Calculated properties

hexagonal MgB2, [11-20] axis strained uniaxially by -1.5% by PBEsol => density of states within about 0.2 eV of the Fermi level 0.229 states/eV per atom, mean Fermi velocity 8.564 10⁵ m/s, Drude plasma energy (mean over directions) 7.156 eV, resistivity times mean free path, ρλ (mean over directions) 8.862 10⁻¹⁶ Ω m², energy relative to the unstrained cell 2.698 meV/atom, uniaxial stress, positive in tension -6.296 GPa [experiment: unstrained MgB2 (P6/mmm): plasma energy 6.3 eV (in the basal plane, 295 K, ellipsometry and reflectivity)]
titanium niobium carbide (TiNbC) (No. 160) by AM05 => density of states within about 0.2 eV of the Fermi level 0.746 states/eV per atom, mean Fermi velocity 3.278 10⁵ m/s
Ca-Ga compound CaGa (No. 63) by r2SCAN => density of states within about 0.2 eV of the Fermi level 0.525 states/eV per atom, mean Fermi velocity 5.209 10⁵ m/s, Drude plasma energy (mean over directions) 4.128 eV, resistivity times mean free path, ρλ (mean over directions) 17.38 10⁻¹⁶ Ω m²
rock-salt TiC (No. 225), under 6 GPa pressure by r2SCAN => electron-phonon coupling constant λ 0.196, electrons' mean free path at 300 K 25.59 nm
strontium zinc phosphide (Sr2ZnP2) (No. 139) by PBEsol (remark: without LO-TO splitting) => top optical phonon 414 cm⁻¹
lead gallium tin hydride (PbGaSnH) (No. 156) by PBEsol => volume 20.4 Å³ per atom
B2 RuAl (Pm-3m), at 10 GPa by PBEsol => lattice constant a 2.935 Å, density 8.412 g/cm³, mean distance to the nearest neighbour 2.542 Å, shortest distance from Al to its first shell of neighbours 2.542 Å, longest distance from Al to its first shell of neighbours 2.542 Å, change in volume -4.066 % [experiment: RuAl (Pm-3m) at ambient pressure: a = 2.992 Å (diffraction); RuAl (B2, Pm-3m) at ambient pressure: density 7.95 g/cm³]
NbSiAs (No. 129), (001) plane strained biaxially by -1.2% by PET-OMat-S (machine-learned potential) => energy relative to the unstrained cell 4.662 meV/atom, mean in-plane stress, positive in tension -3.874 GPa
hcp Os, under 6 GPa pressure by PET-OMAD-S (machine-learned potential) => volume 13.7 Å³ per atom [experiment: Os (P63/mmc) at ambient pressure: volume 13.99 Å³/atom (diffraction)]
cubic InP (No. 216), (111) plane strained biaxially by -0.75% by PET-OMAD-S (machine-learned potential) => energy relative to the unstrained cell 1.210 meV/atom, mean in-plane stress, positive in tension -1.021 GPa
rhombohedral ScCuO2 by PET-OMAD-S (machine-learned potential) => volume 12.6 Å³ per atom [experiment: volume 12.75 Å³/atom (diffraction)]
lithium arsenide (Li3As) (No. 194), [0001] axis strained uniaxially by +3% by PBEsol => lowest optical phonon at the zone centre (negative if imaginary) 81.01 cm⁻¹, mean lattice thermal conductivity at 300 K 2.915 W/(m K), lattice thermal conductivity across the c axis at 300 K 3.017 W/(m K), lattice thermal conductivity along the c axis at 300 K 2.710 W/(m K), mean lattice thermal conductivity at 300 K with a single isotope of each element 2.923 W/(m K)
niobium silicide (Nb2Si) (No. 164) by r2SCAN => elastic constant C13 127.0 GPa, elastic constant C33 263.9 GPa, elastic constant C44 70.88 GPa, Drude plasma energy (mean over directions) 5.141 eV, Drude plasma energy (in the basal plane) 5.476 eV, Drude plasma energy (along c) 4.393 eV
face-centered tetragonal In by r2SCAN => resistivity times mean free path, ρλ (in the basal plane) 6.742 10⁻¹⁶ Ω m², resistivity times mean free path, ρλ (along c) 7.754 10⁻¹⁶ Ω m²
cubic LaH2, (001) plane strained biaxially by +1% by PBE (remark: without LO-TO splitting) => top optical phonon 937 cm⁻¹
Mg4SiGe (P4/mmm) by LDA => transverse speed of sound in a polycrystal 4.142 km/s, elastic Debye temperature 495.3 K
wurtzite GeC by PET-OMAD-S+D3(BJ) (machine-learned potential) => volume 11.7 Å³ per atom
alpha-AlF3 (R-3c) by PBE => mean electronic relative permittivity 1.933, long-wavelength refractive index (mean over directions) 1.390, birefringence (extraordinary less ordinary index) 0.001 [experiment: refractive index 1.38 (average index)]
TaWGe2Si2 (No. 123) by r2SCAN => energy of formation -0.17 eV per atom
hexagonal diamond Si, (10-10) plane strained biaxially by +3% by GFN1-xTB (tight binding) => volume 23.0 Å³ per atom [experiment: unstrained Si (Fd-3m): volume 20.02 Å³/atom (300 K, diffraction)]
Au-Bi-Sn compound Au2BiSn (No. 187) by MS2 (remark: doubtful) => mean Fermi velocity 7.914 10⁵ m/s
TaHfC2 (P-3m1) by PBE => density of states within about 0.2 eV of the Fermi level 0.283 states/eV per atom, mean Fermi velocity 6.074 10⁵ m/s
B2 HgLi by PET-OMAD-S (machine-learned potential) (remark: without LO-TO splitting) => top optical phonon 281 cm⁻¹
Ba2PCl (No. 166) by PBEsol => mean electron mass 0.46 electron masses
rock-salt LaP, under 8 GPa pressure by PET-OMAD-S (machine-learned potential) => longitudinal speed of sound in a polycrystal 4.582 km/s, transverse speed of sound in a polycrystal 1.889 km/s, elastic Debye temperature 219.2 K
face-centered cubic Ag by PBEsol => highest zone-centre vibration of the computed cell 175.0 cm⁻¹, Poisson's ratio (Hill average) 0.364, longitudinal speed of sound in a polycrystal 3.920 km/s, transverse speed of sound in a polycrystal 1.812 km/s, elastic Debye temperature 238.0 K [experiment: Poisson's ratio 0.38 (298 K), longitudinal speed of sound 3.65 km/s (isotropic), transverse speed of sound 1.59 km/s (293 K, isotropic solid), Debye temperature 215 K (representative value)]
MgAlSi (P4/nmm) by PBEsol => volume 17.8 Å³ per atom
KTaO3 (Pm-3m) by PBE => mean electron mass 0.40 electron masses [experiment: electron mass 0.5 m_e (density-of-states, degenerate n-type, Schottky barrier tunnelling)]
ordered Sn0.25Si0.75C (No. 215) by PET-OMAD-S (machine-learned potential) => shear modulus (Hill average) 144.6 GPa, Young's modulus (Hill average) 346.4 GPa, highest zone-centre vibration of the computed cell 819.8 cm⁻¹, energy of mixing from SiC and SnC in the F-43m structure 95.21 meV/atom, Poisson's ratio (Hill average) 0.198, Vickers hardness (empirical estimate) 21.83 GPa
ordered Cd0.5Zn0.5Se (No. 156) by PBEsol => bulk modulus 57 GPa
zinc oxide (ZnO) (No. 216), [110] axis strained uniaxially by +1.2% by LDA => mean electron mass 0.12 electron masses [experiment: unstrained ZnO (P63mc): electron mass 0.24 m_e (298 K)]
delafossite InCuO2 (No. 166) by PBEsol => bulk modulus 135 GPa